First-principles data

| compound | space group | system | functional | remark | result | observed |
|---|---|---|---|---|---|---|
| tetragonal Ba2SnTiO6 (barium tin titanium oxide) | P4/mmm | +3% biaxial strain in the (001) plane | PET-OMat-S (machine-learned potential) | without LO-TO splitting | highest optical phonon frequency at Γ 691 1/cm | - |
| wurtzite InAs | P63mc | - | DFT (PBE) | - | average volume per atom 29.6 Å3/atom | InAs (F-43m): volume = 27.79 Å³/atom (diffraction) |
| TiSiO4 | Cmmm | - | DFT (PBEsol) | - | calculated smallest valence-to-conduction band gap at the same k-point 1.046 eV | - |
| α-Ti | P63/mmc | - | CHGNet 0.3.0 (machine-learned potential) | - | average volume per atom 17.4 Å3/atom | volume = 17.64 Å³/atom (diffraction) |
| rhombohedral InGaNAs | R3m | - | DFT-LDA | - | wavenumber of the lowest-lying optical phonon at the Brillouin zone centre (negative if imaginary) 71.79 1/cm | - |
| tetragonal Mg2InPO2 | I4/mmm | - | DFT (PBEsol) | - | average volume per atom 14.4 Å3/atom | - |
| trigonal Ag3Bi2SbSe6 | P-3m1 | - | r2SCAN meta-GGA | - | ΔE_f -0.28 eV per atom | - |
| trigonal Sc2VN3 (scandium vanadium nitride) | P-3m1 | +2.4% uniaxial strain along [11-20] | DFT (PBE) | - | density of states within about 0.2 eV of the Fermi energy 0.283 states/eV per atom | - |